{"formula": "hexagonal Sn2InNi3", "sg": "P6/mmm, No. 191", "case": "under biaxial strain of +3% in the (0001) plane", "xc": "PET-OMat-S (machine-learned potential)", "volume [Å3/atom]": 18}
{"formula": "trigonal PtTiS2Se2", "sg": "P-3m1, No. 164", "case": "external pressure of 6 GPa", "xc": "r²SCAN+D3(BJ)", "volume [Å3/atom]": 18}
{"formula": "tetragonal LaCaS2F", "sg": "P4/nmm, No. 129", "xc": "r²SCAN+SOC", "volume [Å3/atom]": 23}
{"formula": "trigonal ordered Ba0.5Sr0.5AlGaO4", "sg": "P-3, No. 147", "case": "under biaxial strain of +0.5% in the (0001) plane", "xc": "r²SCAN", "volume [Å3/atom]": 14}
{"formula": "L12 Pt3Sn", "sg": "Pm-3m", "xc": "HISS", "volume [Å3/atom]": 16, "observed": "volume = 16.00 Å³/atom (diffraction)"}
{"formula": "monoclinic Ba6S5Te", "sg": "C2/m, No. 12", "xc": "PET-OMAD-S (machine-learned potential)", "volume [Å3/atom]": 34}
{"formula": "In2GaAl2Sb5", "sg": "R3m", "case": "at 0.5 GPa", "xc": "GAM", "volume [Å3/atom]": 33}
{"formula": "cubic Y3MgN", "sg": "Pm-3m, No. 221", "case": "under biaxial strain of -1.5% in the (001) plane", "xc": "PET-OMAD-S (machine-learned potential)", "volume [Å3/atom]": 22}
{"formula": "orthorhombic SnCdPAs", "sg": "I2_12_12_1, No. 24", "case": "under biaxial strain of -2% in the (100) plane", "xc": "r²SCAN+D3(BJ)-ATM", "volume [Å3/atom]": 26}
{"formula": "trigonal ordered Al0.5Ga1.5NAs", "sg": "P3m1, No. 156", "xc": "GGA-PBEsol", "volume [Å3/atom]": 17}
{"formula": "wurtzite CdSe", "sg": "P63mc", "case": "+1% biaxial strain in the (10-10) plane", "xc": "mBEEF", "volume [Å3/atom]": 30, "observed": "unstrained CdSe (P63mc): volume = 28.05 Å³/atom (diffraction)"}
{"formula": "cubic ZnPtHfMg", "sg": "F-43m, No. 216", "case": "under biaxial strain of +1.5% in the (001) plane", "xc": "MACE-MPA-0 (machine-learned potential)", "volume [Å3/atom]": 17}
{"formula": "BaSiO3", "sg": "P212121", "xc": "r²SCAN", "volume [Å3/atom]": 16}
{"formula": "α-Bi2O3", "xc": "MACE-MPA-0 (machine-learned potential)", "volume [Å3/atom]": 17, "observed": "volume = 16.51 Å³/atom (diffraction)"}
{"formula": "orthorhombic Pt4VMnNb2", "sg": "Cmmm, No. 65", "xc": "HSE06", "volume [Å3/atom]": 15}
{"formula": "rhombohedral RhAlF6", "sg": "R-3, No. 148", "xc": "GGA-PBEsol", "volume [Å3/atom]": 11}